DFT results

With MACE-MPA-0+D3(BJ) (machine-learned potential), we obtain for YGaO3 [R32] a formation energy from the elements of -2.80 eV atom⁻¹.
With MACE-MPA-0 (machine-learned potential), we obtain for LaNiSi2 [#63] a formation energy from the elements of -0.83 eV atom⁻¹.
Calculations on Hf4Zr3IrSi8 [Pm] with DFT-r2SCAN yield a formation energy from the elements of -0.78 eV atom⁻¹.
Calculations on GeSb2Se4 [R3m] with rev-vdW-DF2 yield a formation energy from the elements of -0.24 eV atom⁻¹.
Calculations on 1T-PtSe2 [P-3m1] with DFT (LDA) (remark: doubtful: it includes the strain energy of another functional's geometry) yield a formation energy from the elements of -0.40 eV atom⁻¹.
Calculations on Nb2Si3C5 [#44] with vdW-DF-cx (remark: doubtful: it includes the strain energy of another functional's geometry) yield a formation energy from the elements of 0.16 eV atom⁻¹.
Calculations on Ti2PtNiSi2 [Pmn21] with PET-OMat-S (machine-learned potential) yield a formation energy from the elements of -0.91 eV atom⁻¹.
With PET-OMat-S (machine-learned potential), we obtain for NiSeS [P21/c] a formation energy from the elements of -0.21 eV atom⁻¹.
With DFT-PBEsol, we obtain for LaSc3Co4Te4 [#215] (remark: doubtful: it includes the strain energy of another functional's geometry) a formation energy from the elements of -0.76 eV atom⁻¹.
With PET-OMAD-S (machine-learned potential), we obtain for CdBrI [#156] (remark: doubtful: it includes the strain energy of another functional's geometry) a formation energy from the elements of -0.83 eV atom⁻¹.
Calculations on Cs3KCl4 [#229] with DFT-PBE yield a formation energy from the elements of -1.92 eV atom⁻¹.
With PET-OMat-S (machine-learned potential), we obtain for beta-Sn3N4 a formation energy from the elements of 0.26 eV atom⁻¹.
Calculations on a freestanding sheet of W2MoS3Se3 [#8] (1-layer) with vdW-DF-cx (remark: doubtful: it includes the strain energy of another functional's geometry) yield a formation energy from the elements of -0.72 eV atom⁻¹.
Calculations on AuScSSe [#156] with PET-MAD-S 1.6+D3(BJ) (machine-learned potential) yield a formation energy from the elements of -1.08 eV atom⁻¹.
With optB88-vdW, we obtain for NbSe2 [P63/mmc] a formation energy from the elements of -0.89 eV atom⁻¹.
With PET-OMat-S (machine-learned potential), we obtain for CoNiCu [P3m1] a formation energy from the elements of 0.05 eV atom⁻¹.
With DFT (LDA), we obtain for Fe2CoNi [#123] (remark: doubtful: it includes the strain energy of another functional's geometry) a formation energy from the elements of 0.10 eV atom⁻¹.
Calculations on α-SrSi2 with rVV10 yield a formation energy from the elements of -0.34 eV atom⁻¹. Experimentally, SrSi2 (I41/amd) has a formation enthalpy of -120.9 kJ/mol (298 K, Knudsen effusion mass spectrometry and weight loss).
With DFT-r2SCAN, we obtain for Pd2GeSi [Pmc21] a formation energy from the elements of -0.45 eV atom⁻¹.
Calculations on SrPbSiGeO6 [#47] with DFT-PBEsol yield a formation energy from the elements of -2.12 eV atom⁻¹.
Calculations on RuNi7Si4 [#12] with PET-OMat-S (machine-learned potential) yield a formation energy from the elements of -0.50 eV atom⁻¹.
Calculations on Ta3C2P [#155] with PET-OMAD-S (machine-learned potential) yield a formation energy from the elements of -0.33 eV atom⁻¹.
With PET-MAD-S 1.6 (machine-learned potential), we obtain for ZrTiSi2 [P21/m] a formation energy from the elements of -0.87 eV atom⁻¹.
Calculations on Ti2ZrTaGe4Si4 [#21] with optB88-vdW yield a formation energy from the elements of -0.30 eV atom⁻¹.
Calculations on Ru2Cl3Br3 [Amm2] with r2SCAN+rVV10 (remark: doubtful: it includes the strain energy of another functional's geometry) yield a formation energy from the elements of -0.70 eV atom⁻¹.
With MACE-MPA-0 (machine-learned potential), we obtain for La2OSe2 [#14] a formation energy from the elements of -2.64 eV atom⁻¹.
Calculations on Ge3Hf3N8 [#5] with PET-MAD-S 1.6+D3(BJ) (machine-learned potential) yield a formation energy from the elements of -0.96 eV atom⁻¹.
With DFT-PBEsol, we obtain for Ti3C2F [#115] a formation energy from the elements of -0.90 eV atom⁻¹.
Calculations on MgSeO4 [Cmcm] with PBE+D3 (remark: doubtful: it includes the strain energy of another functional's geometry) yield a formation energy from the elements of -1.48 eV atom⁻¹. In experiments on MgSeO4 (phase not stated), the formation enthalpy is -968.51 kJ/mol, or -1.673 eV/atom (298 K).
With DFT-r2SCAN, we obtain for K2WCl6 [Fm-3m] a formation energy from the elements of -1.53 eV atom⁻¹. Measurements on K2WCl6 (Fm-3m) find a formation enthalpy of -1380 kJ/mol (single crystal, 298 K).
With PET-OMat-S (machine-learned potential), we obtain for Hf2ZrTiS2Se6 [#8] (remark: doubtful: it includes the strain energy of another functional's geometry) a formation energy from the elements of -1.33 eV atom⁻¹.
With r2SCAN+D3(BJ), we obtain for Li2AuAlAs2 [R3m] (remark: doubtful: it includes the strain energy of another functional's geometry) a formation energy from the elements of -0.53 eV atom⁻¹.